Calculated properties

Within DFT (PBEsol), In₂Au (space group Fm-3m, no. 225) (biaxially strained by -0.5% in the (110) plane) is found to have a density of states N(E) averaged over approximately E_F ± 0.2 eV of 0.344 states/eV per atom, a Fermi-surface average of v_F of 11.52 10⁵ m/s, a strain-induced change in total energy of 0.137 meV atom⁻¹ and a ⟨σ_∥⟩ (tension positive) of -0.317 GPa.
Within r2SCAN meta-GGA, AlWV (space group Cmcm, no. 63) is found to have a density of states N(E) averaged over approximately E_F ± 0.2 eV of 0.413 states/eV per atom, a polarization-averaged intraband plasma energy of 4.296 eV and a ρ_0λ averaged over transport directions of 14.91 10⁻¹⁶ Ω m².
TiGaB (space group P-6m2) (-0.5% biaxial strain in the (0001) plane) was studied in r2SCAN meta-GGA, where its density of states N(E) averaged over approximately E_F ± 0.2 eV equals 0.145 states/eV per atom, its strain-induced change in total energy equals 0.880 meV atom⁻¹ and its ⟨σ_∥⟩ (tension positive) equals -2.363 GPa.
Within DFT (PBEsol), InY₃N (space group Pm-3m, no. 221) (+2.25% biaxial strain parallel to (001), zero out-of-plane strain) is found to have a density of states N(E) averaged over approximately E_F ± 0.2 eV of 0.405 states/eV per atom, a polarization-averaged intraband plasma energy of 3.044 eV, an intraband plasma frequency ω_p (E ∥ ab) of 3.072 eV, an intraband plasma frequency ω_p (E ∥ c) of 2.987 eV, a ρ_0λ averaged over transport directions of 23.45 10⁻¹⁶ Ω m² and a resistivity–mean free path product in the basal plane of 23.01 10⁻¹⁶ Ω m².
Within r2SCAN meta-GGA, W₄ZrSc (space group F-43m, no. 216) is found to have a density of states N(E) averaged over approximately E_F ± 0.2 eV of 0.663 states/eV per atom.
BiNiSc₂ (space group Amm2, no. 38) was studied in HSE06 hybrid DFT, where its density of states N(E) averaged over approximately E_F ± 0.2 eV equals 0.367 states/eV per atom, its Fermi-surface average of v_F equals 4.038 10⁵ m/s, its modulus of rigidity (Hill average) equals 47.52 GPa, its Young's modulus (Voigt–Reuss–Hill average) equals 120.3 GPa, its ν (Hill average) equals 0.266 and its polycrystalline longitudinal elastic wave velocity v_l equals 4.594 km/s.
AgPt (space group Pmmn, no. 59) was studied in DFT-LDA, where its density of states N(E) averaged over approximately E_F ± 0.2 eV equals 0.384 states/eV per atom and its Fermi-surface average of v_F equals 8.059 10⁵ m/s.
PtHfS₃Te (space group P3m1, no. 156) was studied in rVV10, where its density of states N(E) averaged over approximately E_F ± 0.2 eV equals 0.204 states/eV per atom, its modulus of rigidity (Hill average) equals 22.07 GPa, its Young's modulus (Voigt–Reuss–Hill average) equals 56.11 GPa, its c11 equals 119.5 GPa, its c12 equals 32.34 GPa and its c13 equals 18.69 GPa.
ZrMg₃ (space group P4/mmm, no. 123) was studied in r2SCAN meta-GGA, where its density of states N(E) averaged over approximately E_F ± 0.2 eV equals 0.583 states/eV per atom, its Fermi-surface average of v_F equals 5.210 10⁵ m/s, its modulus of rigidity (Hill average) equals 34.18 GPa, its Young's modulus (Voigt–Reuss–Hill average) equals 84.59 GPa, its c11 equals 91.59 GPa and its c12 equals 33.88 GPa.
Within TM, Au₂Ge₂BiSb (space group Pm, no. 6) (+1% axial strain along [001] at fixed cross-section) is found to have a density of states N(E) averaged over approximately E_F ± 0.2 eV of 0.461 states/eV per atom.
Within r2SCAN meta-GGA, VP4 (space group C2/c) (-1.6% biaxial strain in the (100) plane) is found to have a density of states N(E) averaged over approximately E_F ± 0.2 eV of 0.431 states/eV per atom, a strain-induced change in total energy of 6.177 meV atom⁻¹ and a ⟨σ_∥⟩ (tension positive) of -4.116 GPa.
PbMnAg₂Te₄ (space group I-42m, no. 121) (lattice fixed to that of Ag₂HgPbTe₄) was studied in HSE06 hybrid DFT, where its density of states N(E) averaged over approximately E_F ± 0.2 eV equals 0.058 states/eV per atom, its spin polarization near the Fermi level equals 29.19 % and its maximum atom-resolved spin moment equals 4.656 Bohr magnetons.
In₂Ni (space group Fm-3m, no. 225) was studied in DFT-LDA, where its density of states N(E) averaged over approximately E_F ± 0.2 eV equals 0.428 states/eV per atom, its Fermi-surface average of v_F equals 9.994 10⁵ m/s, its modulus of rigidity (Hill average) equals 42.04 GPa, its Young's modulus (Voigt–Reuss–Hill average) equals 111.0 GPa, its c11 equals 166.8 GPa and its c12 equals 71.57 GPa.
Within HSE06 hybrid DFT, CuPt₂Y (space group P4/mmm, no. 123) is found to have a density of states N(E) averaged over approximately E_F ± 0.2 eV of 0.137 states/eV per atom.
Within MS-PBEl, Ti2TaMo3 (space group P2/m) is found to have a density of states N(E) averaged over approximately E_F ± 0.2 eV of 1.129 states/eV per atom.
Within r2SCAN meta-GGA, BaAgSn (space group Imm2) is found to have a density of states N(E) averaged over approximately E_F ± 0.2 eV of 0.278 states/eV per atom, a polarization-averaged intraband plasma energy of 1.818 eV and a ρ_0λ averaged over transport directions of 69.48 10⁻¹⁶ Ω m².
Sn₂Mg₄BaSi (space group P4/mmm, no. 123) (lattice fixed to that of BaMg₄Ge₂Si) was studied in r2SCAN+SOC, where its density of states N(E) averaged over approximately E_F ± 0.2 eV equals 0.165 states/eV per atom.
MnCr₂Zr (space group F-43m, no. 216) was studied in optB88-vdW, where its density of states N(E) averaged over approximately E_F ± 0.2 eV equals 0.797 states/eV per atom and its Fermi-surface average of v_F equals 3.656 10⁵ m/s.
Within PBEsol+SOC, TiCrNiAl (space group F-43m) is found to have a density of states N(E) averaged over approximately E_F ± 0.2 eV of 1.829 states/eV per atom, a maximum atom-resolved spin moment of 1.622 Bohr magnetons and a largest orbital moment magnitude on any atom of 0.018 Bohr magnetons.
Within DFT-LDA, B20 MnGe is found to have a density of states N(E) averaged over approximately E_F ± 0.2 eV of 0.483 states/eV per atom, a spin polarization near the Fermi level of -25.61 % and a maximum atom-resolved spin moment of 2.431 Bohr magnetons. Measurements on it find an ordered moment of 1.83 μB (B20 cubic, for Mn, 10 K, neutron powder diffraction).
TaSnTiSe₆ (space group P3m1, no. 156) (biaxially strained by -2% in the (10-10) plane) was studied in rev-vdW-DF2, where its density of states N(E) averaged over approximately E_F ± 0.2 eV equals 0.354 states/eV per atom.
Within DFT (PBEsol), TiTaSi₂ (space group Pmn2₁, no. 31) is found to have a density of states N(E) averaged over approximately E_F ± 0.2 eV of 0.503 states/eV per atom, a modulus of rigidity (Hill average) of 106.2 GPa, a Young's modulus (Voigt–Reuss–Hill average) of 267.1 GPa, a ν (Hill average) of 0.257, a polycrystalline longitudinal elastic wave velocity v_l of 6.351 km/s and a shear sound speed (polycrystalline) of 3.632 km/s.
Within SG4, SnZn₂AuSr (space group I4mm, no. 107) is found to have a density of states N(E) averaged over approximately E_F ± 0.2 eV of 0.367 states/eV per atom.
WNb₂Ta₃ (space group Cmmm, no. 65) was studied in HSE06 hybrid DFT, where its density of states N(E) averaged over approximately E_F ± 0.2 eV equals 0.968 states/eV per atom.